Crystal, Space group, Method, Result, measured
CrN, F4̄3m, r2SCAN, absorption cross section per unit volume of a small sphere in water from 400 to 700 nm 19 μm²/μm³; absorption cross section per unit volume of a small sphere in water from 700 to 1350 nm 4.9 μm²/μm³, -
LaRu2PN, Cmcm, r2SCAN, occupation n_3p per P atom 3.4; occupied P 3p band centre relative to EF -5.14 eV; occupation n_2p per N atom 3.8; occupied N 2p band centre relative to EF -5.15 eV, -
CePu₂O₆, P3̄m1, r2SCAN, Ce local moment 0.07 μ_B; Pu local moment 3.64 μ_B, -
LaAu₂Ga₂, I4/mmm, r2SCAN, elastic tensor component C11 147 GPa; elastic tensor component C12 53.9 GPa; elastic tensor component C13 87.2 GPa; elastic tensor component C33 139 GPa; elastic tensor component C44 37.9 GPa; elastic tensor component C66 23.0 GPa, -
Sr2RhPd4Sb3, P-4m2, r2SCAN, Re(ε) at 633 nm -7.3; dielectric loss factor ε″ at 633 nm wavelength 11, -
NaPrFeH₆, P3m1, r2SCAN, electron DOS mass mde 1.6 m_e; effective DOS Nc (T = 300 K) 5.1e+19 cm^-3; energy offset of the second conduction band from the first 1.22 eV; hole eff. mass 9.2 m_e; hole DOS effective mass 23 m_e; valence-band effective DOS at 300 K 2.7e+21 cm^-3, -
Ca2TeSe, P4/mmm, r2SCAN+rVV10, electron DOS mass mde 0.59 m_e; effective DOS Nc (T = 300 K) 1.1e+19 cm^-3; energy offset of the second conduction band from the first 0.00 eV; hole eff. mass 0.63 m_e; hole DOS effective mass 1.0 m_e; valence-band effective DOS at 300 K 2.5e+19 cm^-3, -
CaSiN₂, P2₁/c, r2SCAN, volume per atom 12.6 Å³/atom, "CaSiN2 (Pbca): volume = 12.11 Å³/atom (150 K, diffraction)"
Bi₂CuAlS₅, Cmc2₁, HSE06, calculated electronic band gap 1.65 eV, -
Ni₈PtP₂, Cm, r2SCAN, magnetization M 0.00 μ_B/atom, -
MgFe₂O₂(BO₃), Pbam, r2SCAN+U, modulus of elasticity in shear 77.4 GPa; Young's modulus E 202 GPa; lateral contraction ratio ν 0.31; density 4.28 g/cc; bulk modulus of elasticity 171 GPa; universal elastic anisotropy index 0.76, -
C18H18N4O4, P-1, r2SCAN+rVV10, Bader partial charge averaged over C sites 0.15 e; Bader partial charge averaged over H sites 0.06 e; Bader partial charge averaged over O sites -0.50 e; Bader partial charge averaged over N sites -0.44 e, -